First-principles data

PET-OMat-S (machine-learned potential) predicts that trigonal intermetallic Fe$_{5}$Pb (space group P$\bar{3}$m1) has a G$_{VRH}$ of 41.59 GPa, a VRH-averaged elastic modulus E of 110.7 GPa, a single-crystal elastic constant C11 of 206.7 GPa, a single-crystal elastic constant C12 of 87.81 GPa, a single-crystal elastic constant C13 of 63.60 GPa and a single-crystal elastic constant C33 of 156.9 GPa. WC predicts that orthorhombic intermetallic Pd$_{3}$Cu$_{3}$Au$_{2}$ (space group Cmmm) (+2% biaxial strain in the (001) plane, other dimensions held) has an average DOS within approximately ±0.2 eV of the Fermi level of 0.474 states/eV per atom, an energy relative to the unstrained structure of 12.43 meV per atom and an avg. in-plane stress (+ = tension) of 6.431 GPa. GGA-PBEsol predicts that orthorhombic PuRu$_{2}$Si$_{2}$ (plutonium ruthenium silicide) (space group Fmmm) (+3.6% biaxial strain in the (001) plane) (remark: not the ground state) has an a of 5.994 Å, a lattice parameter b of 6.017 Å, a unit cell dimension c of 9.361 Å, a ρ of 9.884 g/cm3, a ⟨d$_{NN}$⟩ of 2.547 Å and a shortest Pu–neighbor distance in the first coordination shell of 3.160 Å. optB88-vdW predicts that monoclinic intermetallic Cu$_{2}$InGa$_{4}$ (space group C2/m) has an average DOS within approximately ±0.2 eV of the Fermi level of 0.323 states/eV per atom. r²SCAN gives rhombohedral Be$_{3}$Cd$_{5}$Se$_{6}$Te$_{2}$ (space group R3m) a calculated direct band gap of 0.500 eV. GGA-PBEsol gives orthorhombic intermetallic Ag$_{3}$Pt$_{3}$NiSn (space group Amm2) a formation energy of -0.08 eV/atom. vdW-DF2 predicts that Sr (space group Im-3m) has an average DOS within approximately ±0.2 eV of the Fermi level of 0.813 states/eV per atom, an avg. Fermi velocity v$_{F}$ of 3.639 10⁵ m/s, a G$_{VRH}$ of 11.81 GPa, a VRH-averaged elastic modulus E of 28.84 GPa, a single-crystal elastic constant C11 of 26.07 GPa and a single-crystal elastic constant C12 of 12.77 GPa. Experiment gives Sr (Fm-3m) a shear modulus of 6.03 GPa and a Young's modulus of 15.7 GPa. HSE06+D3 gives trigonal TeAsBr (space group P3m1) (on the lattice of TeAsI) (remark: doubtful: two programs disagree under rev-vdW-DF2) an effective mass of electrons of 0.22 mₑ. GGA-PBEsol predicts that tetragonal TmAgTe2 has an a of 6.970 Å, a unit cell dimension c of 4.621 Å, a ρ of 7.870 g/cm3 and a ⟨d$_{NN}$⟩ of 2.873 Å. As measured, it has a = 7.083, c = 4.53 Å (polycrystal, powder XRD) and a density of 7.78 g/cm³ (tetragonal, AgGdTe2 type, X-ray). WC predicts that Ta2VMo5 (space group I4/mmm) has an average DOS within approximately ±0.2 eV of the Fermi level of 0.544 states/eV per atom. HSE06+D3(BJ) predicts that triclinic C$_{34}$H$_{26}$ (space group P$\bar{1}$) has a calculated band gap E$_{g}$ of 2.32 eV. r²SCAN predicts that tetragonal intermetallic Mn$_{2}$FePtPd$_{2}$ (space group P4mm) (remark: not the ground state) has an optical reflectivity at a wavelength of 589 nm of 54.48 %, a k (589 nm) of 3.050, a 193 nm refractive index of 1.084 and a k (193 nm) of 1.852. r²SCAN gives tetragonal FeAgO$_{4}$ (iron silver oxide) (space group I$\bar{4}$) (+0.8% biaxial strain in the (100) plane) a net magnetic moment μ of 0.18 μB/atom. PET-MAD-S 1.6 (machine-learned potential) predicts that BaRa2Ga3Si3H3 (space group R3) has a mean atomic volume of 22.2 Å³ per atom. HSE06 gives ZrV2WN2 (space group P21/m) (remark: doubtful: it includes the strain energy of another functional's geometry) an energy relative to the ordered P4mm structure of -100.0 meV per atom. GGA-PBEsol gives monoclinic SnCdNa$_{2}$SSe$_{3}$ (space group Cm) an effective mass of electrons of 0.18 mₑ. r²SCAN gives a sheet of VOCl (+4.8% biaxial strain in its plane) an ionisation energy of 6.07 eV. GGA-PBEsol predicts that orthorhombic intermetallic Y$_{2}$CoRu$_{2}$ (space group Immm) has an isotropic aggregate V$_{P}$ of 4.836 km s⁻¹, a v$_{t}$ (polycrystal) of 2.254 km s⁻¹ and a Debye temperature Θ$_{D}$ from the average sound velocity of 284.6 K. SCAN0 predicts that tetragonal SnCa$_{2}$SiP$_{4}$ (space group I$\bar{4}$) (on the lattice of Cd2SnSiP4) has a calculated direct band gap of 3.335 eV. r²SCAN gives orthorhombic WTi$_{3}$CN$_{2}$ (space group Imm2) a ρ of 7.951 g/cm3, a ⟨d$_{NN}$⟩ of 2.076 Å, an a of 4.237 Å, a lattice parameter b of 4.269 Å, a unit cell dimension c of 8.486 Å and a first-shell ⟨d⟩ at the Ti site of 2.113 Å. GGA-PBEsol gives hexagonal chromium diphosphide (CrP$_{2}$) (space group P6$_{3}$/mmc) a formation energy of -0.42 eV/atom. HSE06 gives orthorhombic Zn$_{2}$OCl$_{2}$ (space group Fddd) a longest Cl bond length in the first coordination shell of 2.438 Å. GGA-PBEsol gives tetragonal intermetallic MgNi$_{5}$Sn (space group P4/mmm) (on the lattice of MgPd5Sn) a single-crystal elastic constant C13 of 33.66 GPa, a single-crystal elastic constant C33 of 68.29 GPa, a single-crystal elastic constant C44 of 32.08 GPa, a largest local spin magnetic moment μ$_{spin}$ of 0.373 μ_B, a Poisson's ratio (Hill) of 0.246 and an isotropic aggregate V$_{P}$ of 3.313 km s⁻¹. GGA-PBEsol predicts that trigonal SrPd$_{2}$O$_{6}$ (strontium palladium oxide) (space group P$\bar{3}$1m) has a lowest zone-center optical phonon frequency (negative if imaginary) of 119.3 cm^-1.